We ran DFT-r2SCAN on D022 Mn3Ga in I4/mmm (remark: not the ground state) and found that its N(E) within ~0.2 eV of EF is 0.494 states/eV per atom, its mean carrier speed at the Fermi energy is 2.783 10⁵ m/s, its spin polarisation in the vicinity of the Fermi level is -36.72 % and its maximum local spin moment is 3.212 Bohr magnetons. In experiments on it, the ordered moment is 3 μB (powder, for Mn, neutron diffraction).
We ran rVV10 on V5Se2 in I4/mmm, No. 139 and found that its N(E) within ~0.2 eV of EF is 0.987 states/eV per atom, its Hill shear modulus is 32.30 GPa, its modulus of elasticity (Hill average) is 85.50 GPa, its c11 is 218.9 GPa, its c12 is 88.44 GPa and its c13 is 29.98 GPa.